{"compound": "γ-Si3N4", "space_group": "Fd-3m", "system": "-1% biaxial strain in the (001) plane", "method": "HSE06@PBE", "calculated lowest direct band-gap energy E_dir [eV]": 4.627, "expt.": "unstrained Si3N4 (Fd-3m): band gap = 5.05 eV"}
{"compound": "CdZn2S3", "space_group": "P3m1", "system": "+2.4% biaxial strain in the (0001) plane, other dimensions held", "method": "GW (G₀W₀@PBEsol)", "calculated lowest direct band-gap energy E_dir [eV]": 2.069}
{"compound": "Li2BiNbO6", "space_group": "No. 148", "method": "HSE06@PBE", "calculated lowest direct band-gap energy E_dir [eV]": 2.828}
{"compound": "BaSrHfPbO6", "space_group": "No. 216", "method": "HSE06", "calculated lowest direct band-gap energy E_dir [eV]": 4.076}
{"compound": "LiSrLaTi3O9", "space_group": "No. 156", "method": "PBEsol", "calculated lowest direct band-gap energy E_dir [eV]": 2.256}
{"compound": "Cs2InSbBrCl5", "space_group": "No. 107", "method": "PBE", "calculated lowest direct band-gap energy E_dir [eV]": 0.945}
{"compound": "FeSi-type RuSi", "system": "(001)-plane biaxial strain: -2.25%", "method": "HSE06", "remark": "doubtful: the step to a band edge, which was taken from another method's bands, may not hold here", "calculated lowest direct band-gap energy E_dir [eV]": 0.725, "expt.": "unstrained RuSi (P213): band gap = 0.31 eV (activated resistivity)"}
{"compound": "InAlPSb", "space_group": "R3m", "method": "PBE", "calculated lowest direct band-gap energy E_dir [eV]": 0.191}
{"compound": "Pb3SnTi2O9", "space_group": "No. 8", "system": "under uniaxial strain of +1% in the [010] direction, other dimensions fixed", "method": "PBE0", "calculated lowest direct band-gap energy E_dir [eV]": 4.608}
{"compound": "In2AlP2As", "space_group": "No. 156", "system": "P = 1.5 GPa", "method": "PBEsol", "calculated lowest direct band-gap energy E_dir [eV]": 0.689}
{"compound": "HfTi3O8", "space_group": "C2/m", "system": "+3.6% biaxial strain in the (001) plane", "method": "HSE06", "calculated lowest direct band-gap energy E_dir [eV]": 3.268}
{"compound": "ordered In0.25Ga0.75N", "space_group": "No. 156", "system": "uniaxially strained by -3% along [0001]", "method": "PBE+D3(BJ)", "calculated lowest direct band-gap energy E_dir [eV]": 1.031, "expt.": "In0.25Ga0.75N (alloy, wurtzite, P63mc): band gap = 2.71 eV (film, spectroscopic ellipsometry)"}